## SnSi5N8 [Pm]
DFT (LDA) results
remark: doubtful: it includes the strain energy of another functional's geometry
ΔHf: -1.14 eV per atom

## tetragonal NaAlI4 [I-4]
SG4 results
remark: doubtful: it relaxed to a cell whose proportions differ from the given one's by over 8%
softest optical mode frequency at q = 0 (negative if unstable): 14.21 cm-1

## trigonal Si5C [P3m1], +0.8% (0001) biaxial strain
hybrid DFT (HSE06) results
mean atomic volume: 16.9 Å³/atom

## rhombohedral In5Al2As5Sb2 [R3m]
PET-MAD-S 1.6 (machine-learned potential) results
elastic constant C44: 21.93 GPa
Hill-averaged Poisson ratio: 0.299
theoretical Vickers hardness (Hv, empirical model): 3.787 GPa
polycrystalline longitudinal sound velocity: 4.113 km s⁻¹
vt (polycrystal): 2.202 km s⁻¹
θD from the mean sound velocity: 239.5 K

## cubic RbTaO3 [Pm-3m]
DFT (r2SCAN) results
D_calc: 7.962 g/cm^3
average nearest-neighbor distance: 2.183 Å
cell parameter a: 4.033 Å
Rb-site bond length averaged over the 12 nearest neighbours: 2.851 Å
experiment: a = 4.041 Å (300 K, synchrotron powder XRD)

## tetragonal ordered W0.75Mo0.25Si2 [P4/mmm]
r²SCAN+SOC results
ΔHf: -0.34 eV per atom

## NiFe [C2/m]
DFT-PBEsol results
cell parameter a: 3.489 Å
b-axis lattice constant: 3.490 Å
lattice parameter c: 3.533 Å
D_calc: 8.843 g/cm^3
average nearest-neighbor distance: 2.467 Å
Ni–neighbour distance averaged over the 12 closest atoms: 2.478 Å
experiment: NiFe (tetrataenite, P4/mmm): density = 8.275 g/cm³ (calculated from cell)

## tetragonal TaMo5Rh2 [P-4m2]
r²SCAN+SOC results
remark: doubtful
density of states N(E) averaged over approximately EF ± 0.2 eV: 1.083 states/eV per atom

## Sr2CuZn [R3m], +3.6% uniaxial strain along [11-20], other dimensions held
HSEsol results
computed Eg: 0.00 eV

## tetragonal KVF2Cl2 [P4/mmm]
DFT-PBEsol results
remark: without LO-TO splitting
highest Γ-point phonon frequency: 505 cm-1

## tetragonal Ag4Pd4Ge [I4/mmm], fixed Cu4Ag4Ge cell
DFT-PBEsol results
softest optical mode frequency at q = 0 (negative if unstable): 106.3 cm-1

## D022 NbAl3
MS-B86bl results
remark: doubtful: it includes the strain energy of another functional's geometry
ΔHf: -0.43 eV per atom

## hexagonal Na3P [P6_3/mmc]
PET-OMAD-S (machine-learned potential) results
remark: without LO-TO splitting
highest Γ-point phonon frequency: 231 cm-1

## tetragonal AgHg2InS4 [I-42m]
PET-MAD-S 1.6 (machine-learned potential) results
K0: 54 GPa

## orthorhombic Lu2AlSi2 [Immm]
DFT (r2SCAN) results
mean atomic volume: 18.9 Å³/atom
experiment: volume = 19.07 Å³/atom (diffraction)

## monoclinic Li3TaO4 [C2/m]
DFT-PBEsol results
softest optical mode frequency at q = 0 (negative if unstable): 108.9 cm-1
orientation-averaged phonon thermal conductivity at 300 K: 7.604 W/(m K)
isotopically pure lattice thermal conductivity κ_pure at 300 K, averaged over x, y and z: 7.625 W/(m K)

## monoclinic Rb2CdZn2O4 [C2/m]
DFT (LDA) results
CBM effective mass: 0.30 m₀

## hexagonal Ti4ZnAlN2 [P-6m2]
hybrid DFT (HSE06) results
ΔHf: -1.20 eV per atom

## Al2NP [P3m1], at 3 GPa
hybrid DFT (HSE06) results
computed lowest direct band-gap energy E_dir: 0.255 eV

## NaSr2InBr6 [R3]
r²SCAN+D3(BJ)-ATM results
computed Eg: 3.67 eV

## orthorhombic TiMoCu2 [Imm2]
hybrid DFT (HSE06) results
ΔHf: 0.27 eV per atom

## tetragonal Ta8Cd [I4/mmm]
DFT-PBEsol results
K0: 193 GPa

## monoclinic TaNb2Ru6Pt3 [C2/m]
r²SCAN+SOC results
density of states N(E) averaged over approximately EF ± 0.4 eV: 0.690 states/eV per atom
NbRu2Pt–TaRu2Pt mixing energy (P4/mmm endmembers as reference): 0.008 meV per atom

## rhombohedral AgPbSeI [R3m]
DFT-PBEsol results
elastic constant C33: 57.30 GPa
elastic constant C44: 12.60 GPa
Hill-averaged Poisson ratio: 0.386
polycrystalline longitudinal sound velocity: 2.839 km s⁻¹
vt (polycrystal): 1.222 km s⁻¹
θD from the mean sound velocity: 135.6 K